DFT results

[DFT-PBEsol] K2AuBr4 (P4/mmm): volume = 33.2 Å³/atom
[DFT (LDA)] CdCu2SiSSe3 (Cm), under uniaxial strain of +1.6% in the [100] direction: volume = 20.8 Å³/atom
[DFT-PBEsol] cesium gold hydride (Cs2AuH) (R-3m): volume = 37.1 Å³/atom
[r²SCAN+D3(BJ)-ATM] barium titanium niobium oxide (Ba2TiNbO6) (Fm-3m), pressure: 6 GPa: volume = 12.8 Å³/atom
[DFT (r2SCAN)] intermetallic Ti2IrAl5 (C222): volume = 15.2 Å³/atom
[MACE-MPA-0 (machine-learned potential)] lead scandium ruthenium oxide (PbSc2RuO6) (R3): volume = 12.9 Å³/atom
[DFT (r2SCAN)] intermetallic Cr2Co (Fd-3m): volume = 11.1 Å³/atom
[DFT (LDA)] lead selenide (PbSe) (I4/mmm): volume = 27.7 Å³/atom [observed: PbSe (Fm-3m): volume 28.67 Å³/atom (298 K, diffraction)]